Calculated properties

Q: What does r²SCAN give for AlSc2Zn16 (R3m)?
A: The shear modulus μ is 62.6 GPa, the Young's modulus of elasticity is 155 GPa, the Poisson's ratio ν is 0.24, the ρ is 6.79 g/cm3, the inverse volume compressibility is 98.3 GPa and the universal anisotropy factor AU is 0.01.

Q: What does r²SCAN give for Al2CaO10Si3 (Cc)?
A: The shear modulus μ is 27.2 GPa, the Young's modulus of elasticity is 67.4 GPa, the Poisson's ratio ν is 0.24, the ρ is 2.46 g/cm3, the inverse volume compressibility is 37.9 GPa and the universal anisotropy factor AU is 1.6.

Task: estimate the r2SCAN+U result for MgO4V2 (I41/a).
Answer: shear modulus μ 70.8 GPa, Young's modulus of elasticity 187 GPa, Poisson's ratio ν 0.32, ρ 4.22 g/cm3, inverse volume compressibility 176 GPa and universal anisotropy factor AU 0.39
In experiments on MgO4V2 (spinel, Fd-3m), the density is 4.246 g/cm³ (X-ray density).

Task: estimate the r²SCAN result for C6LaY2 (C2/m).
Answer: shear modulus μ 43.7 GPa, Young's modulus of elasticity 116 GPa, Poisson's ratio ν 0.32, ρ 4.80 g/cm3, inverse volume compressibility 106 GPa and universal anisotropy factor AU 7.4

Task: estimate the r²SCAN result for Pt2Zn13 (P-1).
Answer: shear modulus μ 38.3 GPa, Young's modulus of elasticity 101 GPa, Poisson's ratio ν 0.31, ρ 9.49 g/cm3, inverse volume compressibility 83.9 GPa and universal anisotropy factor AU 2.8

Q: What does r²SCAN give for AsRh6Sn3Sr (P-6m2)?
A: The shear modulus μ is 67.1 GPa, the Young's modulus of elasticity is 176 GPa, the Poisson's ratio ν is 0.31, the ρ is 9.67 g/cm3, the inverse volume compressibility is 155 GPa and the universal anisotropy factor AU is 0.22.

Task: estimate the r²SCAN result for UVC2 (Pnma).
Answer: shear modulus μ 140 GPa, Young's modulus of elasticity 353 GPa, Poisson's ratio ν 0.26, ρ 10.9 g/cm3, inverse volume compressibility 243 GPa and universal anisotropy factor AU 0.28

Task: estimate the r²SCAN result for Y2AuGa3 (P3m1).
Answer: shear modulus μ 53.4 GPa, Young's modulus of elasticity 133 GPa, Poisson's ratio ν 0.24, ρ 7.79 g/cm3, inverse volume compressibility 83.6 GPa and universal anisotropy factor AU 0.35

Task: estimate the r²SCAN result for Cd2Cs5Tl11 (Amm2).
Answer: shear modulus μ 7.6 GPa, Young's modulus of elasticity 19.2 GPa, Poisson's ratio ν 0.26, ρ 7.39 g/cm3, inverse volume compressibility 13.1 GPa and universal anisotropy factor AU 0.47

Task: estimate the r2SCAN+U result for CrMnO24P6Ti3 (P1).
Answer: shear modulus μ 51.2 GPa, Young's modulus of elasticity 133 GPa, Poisson's ratio ν 0.30, ρ 3.09 g/cm3, inverse volume compressibility 110 GPa and universal anisotropy factor AU 0.51

Task: estimate the r2SCAN+U result for Cr10Ni3O18 (P-3).
Answer: shear modulus μ 114 GPa, Young's modulus of elasticity 292 GPa, Poisson's ratio ν 0.28, ρ 5.45 g/cm3, inverse volume compressibility 221 GPa and universal anisotropy factor AU 0.07

Q: What does r²SCAN give for MgO4W (P2/c)?
A: The shear modulus μ is 42.8 GPa, the Young's modulus of elasticity is 116 GPa, the Poisson's ratio ν is 0.35, the ρ is 6.19 g/cm3, the inverse volume compressibility is 125 GPa and the universal anisotropy factor AU is 0.74.
As measured, it has a density of 6.89 g/cm³ and a bulk modulus of 160 GPa (wolframite, powder, high-pressure x-ray diffraction).

Q: What does r²SCAN give for K2LuO8RbV2 (P-3m1)?
A: The shear modulus μ is 33.0 GPa, the Young's modulus of elasticity is 82.2 GPa, the Poisson's ratio ν is 0.24, the ρ is 4.15 g/cm3, the inverse volume compressibility is 52.1 GPa and the universal anisotropy factor AU is 0.87.

Q: What does r²SCAN give for HfInPt (P-62m)?
A: The shear modulus μ is 69.6 GPa, the Young's modulus of elasticity is 183 GPa, the Poisson's ratio ν is 0.31, the ρ is 14.1 g/cm3, the inverse volume compressibility is 159 GPa and the universal anisotropy factor AU is 0.31.

Task: estimate the r²SCAN result for AgPd9Sc2 (P4/mmm).
Answer: shear modulus μ 51.5 GPa, Young's modulus of elasticity 139 GPa, Poisson's ratio ν 0.35, ρ 10.2 g/cm3, inverse volume compressibility 158 GPa and universal anisotropy factor AU 1.5

Task: estimate the r2SCAN+U result for KNaMnSi4O10 (P-1).
Answer: shear modulus μ 30.4 GPa, Young's modulus of elasticity 76.0 GPa, Poisson's ratio ν 0.25, ρ 2.73 g/cm3, inverse volume compressibility 39.4 GPa and universal anisotropy factor AU 2.4
As measured, it has a density of 2.73 g/cm³ (manaksite, measured specific gravity).

Task: estimate the r2SCAN+rVV10 result for Bi3La3Y2 (P63/mcm).
Answer: shear modulus μ 29.0 GPa, Young's modulus of elasticity 73.6 GPa, Poisson's ratio ν 0.27, ρ 7.90 g/cm3, inverse volume compressibility 53.4 GPa and universal anisotropy factor AU 0.40

Task: estimate the r²SCAN result for TbPtSn (P-62m).
Answer: shear modulus μ 59.3 GPa, Young's modulus of elasticity 153 GPa, Poisson's ratio ν 0.29, ρ 12.1 g/cm3, inverse volume compressibility 120 GPa and universal anisotropy factor AU 0.15

Q: What does r²SCAN give for MgO4Se (Cmcm)?
A: The shear modulus μ is 47.0 GPa, the Young's modulus of elasticity is 115 GPa, the Poisson's ratio ν is 0.22, the ρ is 3.83 g/cm3, the inverse volume compressibility is 63.2 GPa and the universal anisotropy factor AU is 0.54.

Q: What does r²SCAN give for AgBiMo2O8 (I-4)?
A: The shear modulus μ is 29.4 GPa, the Young's modulus of elasticity is 79.4 GPa, the Poisson's ratio ν is 0.35, the ρ is 6.59 g/cm3, the inverse volume compressibility is 88.3 GPa and the universal anisotropy factor AU is 0.55.

Q: What does r²SCAN give for CO5Y2 (Ama2)?
A: The shear modulus μ is 56.2 GPa, the Young's modulus of elasticity is 149 GPa, the Poisson's ratio ν is 0.32, the ρ is 4.62 g/cm3, the inverse volume compressibility is 137 GPa and the universal anisotropy factor AU is 0.67.

Q: What does r²SCAN give for AuPdSi2Sr (I-4m2)?
A: The shear modulus μ is 47.6 GPa, the Young's modulus of elasticity is 124 GPa, the Poisson's ratio ν is 0.30, the ρ is 7.77 g/cm3, the inverse volume compressibility is 101 GPa and the universal anisotropy factor AU is 0.29.

Task: estimate the r²SCAN result for Mg6Pt5Rh (Cmmm).
Answer: shear modulus μ 44.6 GPa, Young's modulus of elasticity 120 GPa, Poisson's ratio ν 0.35, ρ 11.1 g/cm3, inverse volume compressibility 128 GPa and universal anisotropy factor AU 8.5

Q: What does r²SCAN give for As2CaCo2 (I4/mmm)?
A: The shear modulus μ is 57.6 GPa, the Young's modulus of elasticity is 143 GPa, the Poisson's ratio ν is 0.24, the ρ is 6.31 g/cm3, the inverse volume compressibility is 89.9 GPa and the universal anisotropy factor AU is 0.39.